[r2SCAN, from the optical spectrum] Ti2O2N in #59: conduction-electron plasma energy = 3.22 eV
[r2SCAN, from the optical spectrum] Cd2B9N9 in #174: conduction-electron plasma energy = 2.99 eV
[r2SCAN, from the optical spectrum] Li2B in Cmcm: conduction-electron plasma energy = 3.78 eV
[r2SCAN, from the optical spectrum] Y6Bi2O7 in #115: conduction-electron plasma energy = 4.12 eV
[r2SCAN, from the optical spectrum] Cu3Al2 in #164: conduction-electron plasma energy = 6.93 eV
[r2SCAN, from the optical spectrum] Hf6N5 in #12: conduction-electron plasma energy = 4.05 eV
[r2SCAN, from the optical spectrum] Th3O2S3 in #139: conduction-electron plasma energy = 3.34 eV
[r2SCAN, from the optical spectrum] InSnO2 in #107: conduction-electron plasma energy = 3.03 eV
[r2SCAN, from the optical spectrum] NiAs-type beryllium telluride in #194: conduction-electron plasma energy = 2.45 eV
[r2SCAN, from the optical spectrum] Ti2MoSi2N6 in P63/mmc: conduction-electron plasma energy = 2.85 eV
[r2SCAN, from the optical spectrum] Na7Ca2Pd in #63: conduction-electron plasma energy = 3.95 eV
[r2SCAN, from the optical spectrum] LiY3S4 in #221: conduction-electron plasma energy = 4.99 eV
[r2SCAN, from the optical spectrum] LiMgGa in P4/nmm: conduction-electron plasma energy = 6.07 eV
[r2SCAN, from the optical spectrum] In3SnO6 in R3: conduction-electron plasma energy = 3.44 eV
[r2SCAN, from the optical spectrum] Zn19Ta14Te18S4 in #115, wavelength: 555, thickness: 200: conduction-electron plasma energy = 1.71 eV
[r2SCAN, from the optical spectrum] Nb2Se in #129: conduction-electron plasma energy = 2.91 eV
[r2SCAN+rVV10, from the optical spectrum] Sr3NdGe4O12 in #123: conduction-electron plasma energy = 3.39 eV
[r2SCAN, from the optical spectrum] NbWO4 in #109: conduction-electron plasma energy = 2.29 eV
[r2SCAN, from the optical spectrum] CuAu3Ga4Al4 in #215: conduction-electron plasma energy = 6.73 eV
[r2SCAN, from the optical spectrum] BaLaAg2O4 in P4/mmm: conduction-electron plasma energy = 3.62 eV
[r2SCAN+rVV10, from the optical spectrum] CuMg2Se6 in #14: conduction-electron plasma energy = 2.07 eV
[r2SCAN, from the optical spectrum] Al3Zr7N11 in #157, wavelength: 555, thickness: 200: conduction-electron plasma energy = 2.08 eV
[PBEsol, from the optical spectrum] Sr8Ni7H24 in #221, wavelength: 555, thickness: 200: conduction-electron plasma energy = 3.62 eV
[PBEsol, from the optical spectrum] Sr4RuSi in P4/nmm, wavelength: 633, thickness: 10: conduction-electron plasma energy = 1.91 eV
[r2SCAN+rVV10, from the optical spectrum] Na3SnBi2 in #69: conduction-electron plasma energy = 3.35 eV
[r2SCAN, from the optical spectrum] K2TlW2Mo2O12 in #115: conduction-electron plasma energy = 4.71 eV
[r2SCAN, from the optical spectrum] Li5MgHf18N24 in Cmmm: conduction-electron plasma energy = 4.79 eV
[r2SCAN, from the optical spectrum] cubic SrVO3: conduction-electron plasma energy = 3.26 eV; vs expt.: SrVO3 (Pm-3m): plasma energy 2.42 eV (film, Drude fit to infrared ellipsometry)
[r2SCAN, from the optical spectrum] BaCa8Pd in P-31m: conduction-electron plasma energy = 2.46 eV
[r2SCAN, from the optical spectrum] cubic perovskite potassium bismuthate, wavelength: 633, thickness: 10: conduction-electron plasma energy = 2.52 eV
[r2SCAN, from the optical spectrum] Mg4Ti2O3N3 in P-3m1: conduction-electron plasma energy = 2.71 eV
[r2SCAN, from the optical spectrum] LiHf3N4 in I4/mmm: conduction-electron plasma energy = 4.99 eV